First-principles data

AlNbO4 (Imm2), +1% (001) biaxial strain | PBE | calculated minimum direct band gap: 3.746 eV
Ga2S3 (R-3c), +1.2% (0001) biaxial strain | HSE06 | calculated minimum direct band gap: 1.373 eV; vs observed: unstrained Ga2S3 (monoclinic, Cc): band gap 3.05 eV (single crystal, 300 K, thermoreflectance)
Ni2Cu3Ag3 (P-6m2) | LDA | density of electronic states g(E) within roughly 0.2 eV on either side of the Fermi level: 0.509 states/eV per atom
4H-SiC, +1.2% (0001) biaxial strain | GW (G0W0 from PBEsol) | calculated minimum direct band gap: 4.280 eV; vs observed: unstrained SiC (3C, F-43m): smallest direct gap 6.0 eV (298 K)